Simulation summary

Mg2Pb4I11Br [Pm] by r2SCAN+rVV10 -> calculated band gap 2.85 eV
V2PdSi2 [No. 127], -2.25% biaxial strain in the (001) plane by PBEsol -> V/N 13.0 A^3/atom
C5H8N4O4 [Cc], at 6 GPa by HSE06+D3(BJ) -> V/N 7.6 A^3/atom; vs experiment: C5H8N4O4 (Cc) at ambient pressure: volume 9.37 Å³/atom (100 K, diffraction)
Ru3As [No. 223], on the lattice of Fe3As by PBEsol -> average nearest-neighbour interatomic distance 2.334 angstrom, avg. NN distance at the Ru site (14 neighbors) 2.635 angstrom
CaZnC2O6 [No. 148] by PBEsol -> orientationally averaged effective hole mass (harmonic average) 2.219 m0
Mn3S2Te [No. 186] by HSE06 -> net magnetization 2.50 μB per atom
Co2Cu [I4/mcm] by MACE-MPA-0 (machine-learned potential) -> heat of formation 0.39 eV per atom
InAl3Sb3As [P3m1] by SCAN -> calculated band gap 0.00 eV
Sr3In2O6 [No. 139] by r²SCAN -> median photon energy of the optical transitions 8.178 eV
CrRu3 [No. 221], on the lattice of CrCo3 by PBEsol -> bulk modulus K 887 GPa
hexagonal gallium(III) sulfide by GW (G0W0 from r2SCAN) -> calculated minimum direct band gap 3.383 eV; vs experiment: Ga2S3 (monoclinic, Cc): band gap 3.05 eV (single crystal, 300 K, thermoreflectance)
Y2Pt4ZnPb3 [P-4m2] by LDA (VWN) -> DOS near EF (about ±0.2 eV) 0.549 states/eV per atom
Rb2K2CdBi2 [R-3m] by r²SCAN -> V/N 49.4 A^3/atom
CaInSbSe [No. 160] by PBEsol (remark: doubtful) -> orientationally averaged effective hole mass (harmonic average) 0.169 m0
ordered Sc0.4In0.2Ga0.4N [No. 160] by r²SCAN -> a-axis length 3.144 angstrom, unit-cell edge length c 38.22 angstrom, crystallographic density Dx 6.309 g/cm^3, average nearest-neighbour interatomic distance 2.200 angstrom, shortest Sc–X distance (X in the first shell) 2.219 angstrom, first-shell Sc bond distance (max.) 2.243 angstrom
TiNbRh2Cu [No. 40] by HSE06 -> DOS near EF (about ±0.4 eV) 0.524 states/eV per atom
MnNiGe4 [No. 123] by PET-OMat-S (machine-learned potential) -> V/N 15.3 A^3/atom
Mg2SnSe4 [No. 227] by MN15 -> calculated minimum direct band gap 2.034 eV
LaGaSe2 [No. 8] by PET-OMat-S (machine-learned potential) -> bulk modulus K 54 GPa
atokite (Pd3Sn) by r²SCAN -> calculated band gap 0.00 eV
Mn3GeTe4 [No. 121], on the lattice of Cu3GeTe4 by r2SCAN+rVV10 -> net magnetization 1.64 μB per atom
NbCo2Ag [Pm-3m] by rMS-RPBEl -> reflectivity at 589 nm 60.37 %, real part of the complex refractive index at 589 nm 3.873, Im(ñ) at 589 nm 3.918, real part of the complex refractive index at 193 nm 1.147, Im(ñ) at 193 nm 2.157
ordered Ba0.5Sr0.5WO4 [No. 82] by LDA (remark: doubtful: it includes the strain energy of another functional's geometry) -> heat of formation -2.91 eV per atom
CsRbMgFeH6 [No. 156] by r²SCAN -> V/N 15.7 A^3/atom